With rVV10, we obtain for Si2Sb2TeSe5 [P1] a volume of 28.3 Å³/atom.
With r²SCANh, we obtain for YAgSeS [P3m1] (-0.5% biaxial strain in the (0001) plane) a calculated band gap of 2.69 eV.
With GGA-PBEsol, we obtain for Pb2ZrTiO6 [Cm, no. 8] ((010) biaxial strain, ε = -1.5%) a volume of 13.3 Å³/atom.
With SevenNet-0 (machine-learned potential), we obtain for Ge5Si2C [P3m1, no. 156] ([11-20] axis strained uniaxially by +1.5%) an energy relative to the unstrained cell of 0.774 meV/atom and a uniaxial stress, positive in tension of 0.883 GPa.
With GGA-PBEsol, we obtain for ilmenite CdSnO3 [R-3] (+1.2% biaxial strain in the (10-10) plane) a volume of 13.1 Å³/atom.
With PBEsol+SOC, we obtain for VSi [P2_13, no. 198] a calculated band gap of 0.00 eV.
Calculations on MoAlB MAB phase [Cmcm] with WC yield a calculated band gap of 0.00 eV. Measurements on MoAlB (Cmcm) find a band gap of 0 eV (a metal, no gap).
With HISS, we obtain for Ti3Rh [Pm-3n, no. 223] a calculated band gap of 0.00 eV.